[rev-vdW-DF2] VHfSe₄ [P-3m1], 2/2 SL: density ρ = 6.769 g cm⁻³, mean NN distance = 2.591 Å, a-axis lattice constant = 3.587 Å, unit-cell edge length c = 24.01 Å, mean bond length at the Hf site for 6-fold coordination = 2.647 Å, mean bond length at the V site for 6-fold coordination = 2.536 Å
[DFT (LDA)] SrO [P63/mmc]: elastic stiffness c44 = 45.35 GPa, ν_H = 0.277, polycrystalline longitudinal elastic wave velocity v_l = 5.645 km/s, transverse sound velocity v_t of the polycrystalline aggregate = 3.137 km/s, Θ_D (elastic) = 412.1 K; vs expt.: SrO (Fm-3m): Poisson's ratio 0.235 (isotropic average of measured elastic constants); SrO (phase not stated): longitudinal speed of sound 5.899 km/s (80 K, Hill average of single-crystal elastic constants); SrO (rock salt, Fm-3m): transverse speed of sound 3.435 km/s (single crystal, 298 K, Hill average from single-crystal constants, ultrasonic pulse), Debye temperature 446 K (calorimetric, from very high temperature heat capacity)
[rev-vdW-DF2] RuNb₅Si₂ [P-4m2]: D(E) averaged from about 0.4 eV below to about 0.4 eV above E_F = 0.534 states/eV per atom
[DFT-PBEsol] MnFeNi4GaSi [P4/mmm], 1 + 1 superlattice: net magnetization = 0.88 μB/atom